{"compound": "ordered Hf0.5Zr0.5S2", "space_group": "P2/m", "system": "uniaxial [010] strain of -1%", "method": "rVV10", "elastic strain energy [meV/atom]": 0.931, "applied uniaxial stress (σ > 0 for tension) [GPa]": -1.296}
{"compound": "CrSbF6", "space_group": "R-3", "method": "r2SCAN", "remark": "doubtful: two programs disagree under PBEsol", "a-axis length [Å]": 5.268, "lattice constant c [Å]": 14.39}
{"compound": "ZrV2S4Se2", "space_group": "P-3m1", "system": "-2.25% biaxial strain in the (0001) plane, other dimensions held", "method": "rVV10+SOC", "theoretical band gap [eV]": 0.00}
{"compound": "TaWSiC3", "space_group": "P3m1", "method": "PET-OMat-S (machine-learned potential)", "bulk modulus B [GPa]": 208}
{"compound": "IrCuMg4", "space_group": "P4/mmm", "method": "vdW-DF-cx", "average volume per atom [Å^3/atom]": 20.5}
{"compound": "MgPtIn", "space_group": "F-43m", "method": "PBEsol", "ΔHf [eV atom⁻¹]": -0.56}
{"compound": "IrSnSe4", "space_group": "C2/m", "system": "(100) biaxial strain, ε∥ = +1.6%, ε⊥ = 0", "method": "HSE06+D3(BJ)", "near-Fermi-level density of states (DOS, window half-width ≈ 0.2 eV) [states/eV per atom]": 0.402, "elastic strain energy [meV/atom]": 6.608, "half-trace of the in-plane stress tensor (compression negative) [GPa]": 2.920}
{"compound": "Y3ScS8", "space_group": "P1", "method": "PBEsol", "average volume per atom [Å^3/atom]": 21.4}
{"compound": "zinc-blende ZnSe", "space_group": "F-43m", "system": "uniaxial [001] strain of -1.5%", "measured": "unstrained ZnSe (F-43m): electronic permittivity = 5.9; unstrained ZnSe (zincblende, F-43m): refractive index = 2.66 (wavelength within 546-633 nm)", "method": "SOGGA", "remark": "doubtful", "ε∞ (isotropic average)": 7.420, "direction-averaged n(0)": 2.724}
{"compound": "orthorhombic Cu2GeSe3", "space_group": "Imm2", "measured": "formation enthalpy = -173.9 kJ/mol (298 K, EMF)", "method": "optB88-vdW", "remark": "doubtful: it includes the strain energy of another functional's geometry", "ΔHf [eV atom⁻¹]": -0.23}
{"compound": "C40 CrSi2", "space_group": "P6222", "system": "-1% biaxial strain in the (0001) plane", "method": "PET-MAD-S 1.6 (machine-learned potential)", "lowest optical-branch frequency at the BZ center (negative for an imaginary mode) [cm^-1]": 210.3}
{"compound": "BeMgSn2Sb4", "space_group": "I-42m", "method": "HSE06", "remark": "doubtful: the gap is so narrow that the bands may be inverted", "me* [mₑ]": 0.11}
{"compound": "KGaGeS4", "space_group": "I-4", "method": "HSE06", "ΔHf [eV atom⁻¹]": -0.82}
{"compound": "Ni8Sn", "space_group": "I4/mmm", "system": "(001) in-plane biaxial strain of +3%", "method": "r2SCAN", "total magnetic moment per atom [Bohr magnetons per atom]": 0.47}
{"compound": "perovskite LaLuO3", "system": "(001) in-plane biaxial strain of +1%", "measured": "unstrained LaLuO3 (perovskite, Pnma): optical gap = 5.6 eV", "method": "r2SCAN+SOC", "theoretical Eg (direct) [eV]": 4.486}
{"compound": "Sr2Si3Al5", "space_group": "P-4m2", "method": "GAM", "remark": "doubtful: it relaxed to a cell whose proportions differ from the given one's by over 8%", "ΔHf [eV atom⁻¹]": 0.21}
{"compound": "RuRh3Pt4", "space_group": "P4/mmm", "system": "in the RuRh3Al4 lattice", "method": "r2SCAN", "mean nearest-neighbour distance [Å]": 2.577, "average Pt-site bond length (first coordination sphere) [Å]": 2.688}
{"compound": "CsInS2", "space_group": "I-4m2", "method": "LDA", "average volume per atom [Å^3/atom]": 27.3}
{"compound": "Sc2ZnAl", "space_group": "Fm-3m", "method": "SOGGA", "average volume per atom [Å^3/atom]": 18.4}
{"compound": "A15 V3Au", "space_group": "Pm-3n", "method": "r2SCAN", "lowest optical-branch frequency at the BZ center (negative for an imaginary mode) [cm^-1]": 86.29}
{"compound": "orthorhombic NiGe", "space_group": "Pnma", "system": "-1% biaxial strain in the (001) plane", "method": "r2SCAN", "remark": "without LO-TO splitting", "highest Γ-point phonon frequency [cm^-1]": 285}
{"compound": "PbZnTe2", "space_group": "P-4m2", "method": "WC", "theoretical Eg (direct) [eV]": 0.956}
{"compound": "stannite-type Cu2MnSnSe4", "system": "(001) in-plane biaxial strain of +2%", "method": "PBEsol", "near-Fermi-level density of states (DOS, window half-width ≈ 0.2 eV) [states/eV per atom]": 0.218, "near-EF spin polarization [%]": 10.62, "maximum spin magnetic moment on a single atom [Bohr magnetons]": 4.038, "elastic strain energy [meV/atom]": 3.564, "half-trace of the in-plane stress tensor (compression negative) [GPa]": 1.242}
{"compound": "RbAsS2", "space_group": "Cc", "system": "(010) biaxial strain, ε∥ = +2%, ε⊥ = 0", "method": "PBEsol", "lowest optical-branch frequency at the BZ center (negative for an imaginary mode) [cm^-1]": 29.17, "ε∞ (isotropic average)": 4.241, "direction-averaged n(0)": 2.059}